compound & space group & case & method & remark & result & experimental value \\
\hline
B3Nb2V & I4/mmm & - & PET-OMat-S (machine-learned potential) & doubtful: the cell and its end members may not have kept one structure & ΔE_mix vs. Fm-3m VB and Fm-3m NbB 60.07 meV atom⁻¹ & - \\
ZnAl2Se4 (zinc aluminum selenide) & I-4 & neutral Al monovacancy (V_Al) (site 1 of 2), 35-atom cell, chemical potentials of the pure elements & DFT (PBEsol) & doubtful: it includes the strain energy of another functional's geometry & formation energy 4.14 eV & - \\
HfCoSi & F-43m & - & PET-OMat-S (machine-learned potential) & - & bulk elastic modulus 144 GPa & - \\
AgInTe2 (silver indium telluride) & I-42d & - & DFT (r2SCAN) & - & second-order elastic constant C44 20.20 GPa; Poisson's ratio (Voigt–Reuss–Hill average) 0.345; vL (polycrystal) 3.228 km s⁻¹; vt (polycrystal) 1.569 km s⁻¹; Debye characteristic temperature from elastic data 161.9 K & longitudinal speed of sound = 3.159 km/s (diamond-like, ceramic, ultrasonic resonance interference), transverse speed of sound = 1.516 km/s (diamond-like, ceramic, ultrasonic resonance interference), Debye temperature = 156 K (calorimetric, low-temperature heat capacity) \\
Pd (palladium) & Fm-3m & (111) surface, film thickness 17.9 Å & DFT (PBEsol) & - & density of electronic states g(E) within roughly 0.2 eV on either side of the Fermi level 2.215 states/eV per atom & - \\
Ti2CrN3 & P-3m1 & Sn substituting for Cr, 1 in 4 & DFT (r2SCAN) & - & density of electronic states g(E) within roughly 0.4 eV on either side of the Fermi level 0.335 states/eV per atom; spin polarization around the Fermi energy 0.33 %; net spin magnetisation per cell 7.875 μB; largest atomic spin magnetic moment 2.669 μB & - \\
B2CSe & R3m & ultrathin sheet, number of layers: 1 & rev-vdW-DF2 & doubtful & valence band maximum below the vacuum level 4.04 eV & - \\
Cl2N2NbSb & R3m & ultrathin sheet, number of layers: 1 & SevenNet-0+D3(BJ) (machine-learned potential) & - & E_form -0.61 eV per atom & - \\
HfSe2 & - & sheet & DFT (PBE) & - & cell parameter a 3.770 Å; average nearest-neighbor distance 2.688 Å; thickness between the outermost atoms 3.154 Å; average distance from Se to its 3 nearest neighbors 2.688 Å & - \\
KLiBi2Al2Ta2O12 & I4mm & - & DFT (PBE) & doubtful & hole effective mass (harmonic mean over directions) 1.518 m_e & - \\
NbSe4V & P2/m & ultrathin sheet, 2 ML & vdW-DF-cx & - & calculated band gap 0.00 eV & - \\
ordered Sn1.5Ge1.5N4 & Pm & neutral Sn monovacancy (V_Sn) (site 1 of 3), supercell of 28 atoms & DFT (PBEsol) & - & net spin magnetisation per cell 4 μB; largest atomic spin magnetic moment 0.615 μB & - \\
MoN5Ti4 & C2/m & neutral Ti monovacancy (V_Ti) (site 2 of 2), 30-atom cell, chemical potentials of the pure elements & DFT (r2SCAN) & - & formation energy 2.62 eV & - \\
InGaZnO4 & R3m & Sn substituting for Ga, 1 in 4 & RPBE & - & calculated largest spacing between adjacent energy levels near the Fermi level 1.082 eV; calculated highest occupied to lowest unoccupied eigenvalue gap 0.000 eV & undoped InGaZnO4 (R-3m): band gap = 3.5 eV (single crystal) \\
NbSiC2 & P63mc & Bi substituting for Si, 1 in 8 & DFT (PBEsol) & - & density of electronic states g(E) within roughly 0.4 eV on either side of the Fermi level 0.375 states/eV per atom & - \\
O6PbRuSrZr & I-4 & - & DFT-LDA & - & total magnetic moment per atom 0.20 μ_B/atom & - \\